Calculated properties

At the DFT-PBEsol level, Fe2CaOS2 (Pmmn, #59) shows a D_calc of 3.891 g cm⁻³, a ⟨d_NN⟩ of 2.075 Å, a lattice parameter along the a axis of 3.542 Å, a cell length b of 9.111 Å, a lattice parameter c of 6.133 Å and a ⟨d⟩ from the Ca site to its 2 NNs of 2.267 Å.
At the rev-vdW-DF2 level, SnMoTe4 (P2/m, #10) shows a D_calc of 6.986 g cm⁻³, a ⟨d_NN⟩ of 2.770 Å, a lattice parameter along the a axis of 6.144 Å, a cell length b of 3.699 Å, a lattice parameter c of 7.620 Å and a conventional-cell β of 95.59 °.
According to DFT-PBE, Cd2SSe (P-4m2, #115) has a D_calc of 4.997 g cm⁻³, a ⟨d_NN⟩ of 2.606 Å, a lattice parameter along the a axis of 4.289 Å, a lattice parameter c of 6.067 Å and a ⟨d⟩ from the Cd site to its 4 NNs of 2.627 Å.
According to DFT-PBE, Mn2CoPd (P-6m2) (remark: not the ground state) has a D_calc of 8.213 g cm⁻³, a ⟨d_NN⟩ of 2.559 Å, a lattice parameter along the a axis of 2.794 Å, a lattice parameter c of 8.229 Å and a ⟨d⟩ from the Mn site to its 12 NNs of 2.705 Å.
At the DFT (LDA) level, O3-ScNaO2 (R-3m, #166) shows a D_calc of 3.717 g cm⁻³, a ⟨d_NN⟩ of 2.175 Å, a lattice parameter along the a axis of 3.118 Å, a lattice parameter c of 15.91 Å and a ⟨d⟩ from the Na site to its 6 NNs of 2.381 Å. As measured, ScNaO2 (R-3m) has a = 3.166, c = 16.27 Å (diffraction).
At the DFT-PBE level, ZnCdMgSe3 (P3m1, #156) shows a D_calc of 4.545 g cm⁻³, a ⟨d_NN⟩ of 2.556 Å, a lattice parameter along the a axis of 4.220 Å, a lattice parameter c of 10.40 Å and a ⟨d⟩ from the Se site to its 4 NNs of 2.591 Å.
According to DFT-PBEsol, YZn (Fm-3m) has a D_calc of 5.176 g cm⁻³, a ⟨d_NN⟩ of 2.914 Å, a lattice parameter along the a axis of 5.828 Å and a minimum nearest-neighbour distance for Zn of 2.914 Å.
According to DFT-r2SCAN, SnNb2Pb3O9 (Pm, #6) has a D_calc of 7.583 g cm⁻³, a ⟨d_NN⟩ of 2.051 Å, a lattice parameter along the a axis of 6.079 Å, a cell length b of 3.873 Å, a lattice parameter c of 10.07 Å and a conventional-cell β of 98.72 °.
According to DFT-PBE, AgCuNiPd (Cm, #8) has a D_calc of 9.873 g cm⁻³, a ⟨d_NN⟩ of 2.639 Å, a lattice parameter along the a axis of 8.760 Å, a cell length b of 2.746 Å, a lattice parameter c of 4.783 Å and a conventional-cell β of 100.3 °.
At the DFT-PBEsol level, Pt6SnSi2 (P-62m) shows a D_calc of 16.02 g cm⁻³, a ⟨d_NN⟩ of 2.475 Å, a lattice parameter along the a axis of 6.846 Å, a lattice parameter c of 3.434 Å and a ⟨d⟩ from the Sn site to its 9 NNs of 2.685 Å.
According to DFT-PBE, AlInO3 (P6_3/mmc, #194) has a D_calc of 5.603 g cm⁻³, a ⟨d_NN⟩ of 1.958 Å, a lattice parameter along the a axis of 3.286 Å, a lattice parameter c of 12.03 Å and a ⟨d⟩ from the Al site to its 5 NNs of 1.898 Å.
At the DFT-PBE level, NiSr2TeO6 (P4/mcc, #124) (remark: not the ground state) shows a D_calc of 5.869 g cm⁻³, a ⟨d_NN⟩ of 2.110 Å, a lattice parameter along the a axis of 5.633 Å and a lattice parameter c of 8.160 Å. Measurements on NiSr2TeO6 (monoclinic distorted perovskite, C2/m) find a density of 6.15 g/cm³ (X-ray density, X-ray diffraction).
According to DFT-r2SCAN, Co4WNb (P-6m2, #187) has a D_calc of 11.77 g cm⁻³, a ⟨d_NN⟩ of 2.455 Å, a lattice parameter along the a axis of 4.676 Å, a lattice parameter c of 7.639 Å and a ⟨d⟩ from the Nb site to its 16 NNs of 2.778 Å.
At the DFT-PBEsol level, NbRu4CrN6 (P-3m1, #164) shows a D_calc of 9.242 g cm⁻³, a ⟨d_NN⟩ of 2.081 Å, a lattice parameter along the a axis of 3.165 Å, a lattice parameter c of 13.11 Å and a ⟨d⟩ from the Ru site to its 6 NNs of 2.128 Å.
At the DFT-PBE level, Sc2Zr3Al3 (Amm2) shows a D_calc of 4.437 g cm⁻³, a ⟨d_NN⟩ of 2.992 Å, a lattice parameter along the a axis of 4.984 Å, a cell length b of 6.110 Å, a lattice parameter c of 10.93 Å and a ⟨d⟩ from the Sc site to its 12 NNs of 3.097 Å.
At the rev-vdW-DF2 level, MnI2 (C2/m, #12) shows a D_calc of 5.234 g cm⁻³, a ⟨d_NN⟩ of 2.876 Å, a lattice parameter along the a axis of 7.114 Å, a cell length b of 4.083 Å, a lattice parameter c of 6.745 Å and a conventional-cell β of 90.19 °. As measured, MnI2 (CdI2 type, P-3m1) has a density of 5.04 g/cm³ (from neutron lattice constants).